First-principles data

Fe₂CoGa (F4̄3m, cubic) / DFT-r2SCAN / cell volume per atom 11.7 Å3/atom [measured: Fe2CoGa (Fm-3m): volume = 11.99 Å³/atom (diffraction)]
Zn₅(NO₃)₂(OH)₈·2H₂O (C2/m, monoclinic) / r2SCAN+rVV10 / magnetic moment per atom 0.00 μ_B/atom
K₃Ba₄AgZr₄Nb₄O₂₄ (P4̄3m, cubic) / DFT-HSE06 / theoretical band gap 3.71 eV
YRu₃Si₂ (Cccm, orthorhombic) / r2SCAN+rVV10 / ρ 7.90 g/cc / decomposition energy (negative if stable) 96 meV per atom / cohesive energy of the solid 6.39 eV per atom / electronic DOS g(E_F) 0.73 per eV per atom
chalcopyrite MgSiAs₂, bands: hse06, direction: fastest, kelvin: 300, field: 100, length: 50, height: 0.05 / ensemble Monte Carlo (on r2SCAN's valleys corrected by HSE06, with an input set by hand) (remark: with an input chosen by hand) / electron mobility parallel to the electric field (Monte Carlo) 370 cm²/(V s)
Bi2Nb10O7 (I4/mmm) / DFT-r2SCAN / cell volume per atom 14.8 Å3/atom
TiPdPb (F4̄3m, cubic), (100) slab / DFT-r2SCAN / surface energy γ 1.41 J/m^2
Y2C electride (R-3m) / r2SCAN+D4 / bulk modulus B_0 66 GPa
La₂AlI₂ (P3̄m1, trigonal) / DFT-r2SCAN / magnetic moment per atom 0.00 μ_B/atom
GaAl₃N₄ (Cm, monoclinic) / DFT-r2SCAN / shear modulus μ 127 GPa / E-modulus 317 GPa
HfNbN₃ (R3̄, rhombohedral) / HSE06+D3 / theoretical minimum vertical gap between the valence and conduction bands 2.74 eV / ρ 8.89 g/cc / decomposition energy (negative if stable) 113 meV per atom
ScPtZn (Cmcm, orthorhombic), (021) slab / DFT-r2SCAN / surface energy γ 1.48 J/m^2